{"formula": "CaInClBr2", "sg": "Cmcm", "xc": "r2SCAN", "conduction-band effective mass [m0]": 2.13}
{"formula": "MoSi7C8", "sg": "I-4m2, tetragonal", "case": "C_Si⁰ (site 2 of 2), calculated in a cell of 32 atoms", "xc": "PBEsol+DMFT", "largest long-lived d-shell local moment in the paramagnetic state [μB]": 1.316, "largest instantaneous d-electron local moment [μB]": 2.071}
{"formula": "chalcopyrite-type zinc tin antimonide", "case": "Re_Zn, substitution level 1/8", "xc": "AK13", "calculated largest energy gap near the Fermi level [eV]": 0.275, "calculated occupied-unoccupied gap [eV]": 0.000, "experiment": "undoped ZnSnSb2 (I-42d): band gap 0.4 eV"}
{"formula": "MgIr8", "case": "(110) film, about 12 Å thick ({100} on the underlying cubic axes), with Ru for the outermost Ir", "xc": "HSE06", "work function [eV]": 4.86}
{"formula": "Ca2MgAsSb", "sg": "Cmc2_1, orthorhombic", "case": "(100) slab, slab thickness = 6.6 Å", "xc": "MS0", "electron affinity (EA) [eV]": 3.29}
{"formula": "Y6MnSn2", "case": "thin (10-10)-oriented layer, thickness t ≈ 14 Å (ordered-cell indices), Pb substitution at the outermost Sn sites", "xc": "HSE12", "net magnetization [Bohr magnetons per atom]": 0.01}
{"formula": "NbTi5Si6", "sg": "Immm, orthorhombic", "case": "v_Si⁰ (site 1 of 3), 24-atom supercell, referenced to the pure elements", "xc": "r2SCAN", "formation energy E_f [eV]": 1.79}
{"formula": "Ba2CuWO6", "sg": "I4/mmm", "case": "neutral Ba vacancy, 30-atom cell, from the pure elements", "xc": "r²SCAN+D3(BJ)-ATM", "formation energy E_f [eV]": 9.36}
{"formula": "TiW2", "sg": "Fd-3m, cubic", "case": "Ti_W⁰, Ti-rich environment, 24 atoms per supercell", "xc": "mBEEF", "remark": "doubtful: it includes the strain energy of another functional's geometry", "formation energy E_f [eV]": 0.07}
{"formula": "AgGeAsO5", "sg": "C2/c, monoclinic", "case": "H_i⁰, 32-atom supercell, referenced to the pure elements", "xc": "SevenNet-0 (machine-learned potential)", "formation energy E_f [eV]": -0.29}
{"formula": "Zr3TiN4", "sg": "Cmmm, orthorhombic", "xc": "r²SCAN+SOC", "DOS within ~0.4 eV of EF [states/eV per atom]": 0.367}
{"formula": "K3LaBr6", "sg": "R-3", "xc": "r2SCAN", "V/N [Å³ per atom]": 40.9}